When Co3Cu (P-6m2, hexagonal) is calculated with BEEF-vdW, the electronic DOS in a window of about ±0.4 eV centered on the Fermi energy is 0.930 states/eV per atom, the spin polarisation near the Fermi level is -63.99 % and the maximum site-projected spin moment is 1.640 μB.
We ran r2SCAN+rVV10+SOC on a (11-20)-oriented LaPdSi surface (P63/mmc, hexagonal) (8.4 Å thick) and found that its E_surf is 1.56 J m⁻².
We ran DFT-HSE06 on a (001) film of ZrIn2 (~14 Å thick, outermost In replaced by Zn) and found that its electronic DOS in a window of about ±0.2 eV centered on the Fermi energy is 0.397 states/eV per atom.
When a (010)-oriented Sc3NiCu2 surface (Cmmm, orthorhombic) (20.2 Å thick) is calculated with DFT-PBEsol, the computed E_gap is 0.00 eV.
When Mg3Sn5O8 (Cmm2, orthorhombic) is calculated with HSE06+D3, the computed minimum direct band gap is 1.402 eV.
When the (100) surface of ScInCrF6 (C2) (11.6 Å film) is calculated with r2SCAN+rVV10, the computed E_gap is 2.33 eV.
When neutral P_As in a sheet of AsP5 (30 atoms/cell) is calculated with LAK (remark: doubtful), the conduction band minimum below the vacuum level is 4.00 eV.
We ran DFT-r2SCAN on KZnP (P63/mmc) and found that its mean atomic volume is 24.1 A^3/atom. Measurements on it find a volume of 24.48 Å³/atom (diffraction).
We ran TM on Hf4TaMo3Nb4 (I4mm, tetragonal) and found that its electronic DOS in a window of about ±0.4 eV centered on the Fermi energy is 1.252 states/eV per atom.
When CuP2BiSe6 (R-3) is calculated with vdW-DF-cx, the computed minimum direct band gap is 1.483 eV. Experiment gives CuP2BiSe6 (P-31c) a band gap of 1.2 eV (powder, 295 K, diffuse reflectance).
We ran HSE12s on a (11-20)-oriented Mg3Y4Bi surface (R-3m, rhombohedral) (8.0 Å thick) (remark: doubtful: it includes the strain energy of another functional's geometry) and found that its E_surf is 0.87 J m⁻².
When a (11-20)-oriented TiNiAl2 surface (P3m1, trigonal) (5.6 Å thick) is calculated with DFT-PBEsol, the electronic DOS in a window of about ±0.2 eV centered on the Fermi energy is 0.689 states/eV per atom.